formula, symmetry, theory, result, experiment
rhombohedral ScCuO₂, -, HISS, calculated direct band gap 4.362 eV, "optical gap 3.88 eV (3-layer polytype, powder, UV-vis absorption spectra)"
CaSnF₆, "P312, trigonal", QSGW, calculated direct band gap 12.11 eV, -
SiBiSe₃, "R3̄, rhombohedral", HSE12, calculated direct band gap 1.524 eV, -
MgBeSn₂As₄, "I4̄, tetragonal", hybrid DFT (HSE06), calculated direct band gap 1.246 eV; harmonic mean of the directional hole effective masses 0.190 m₀, -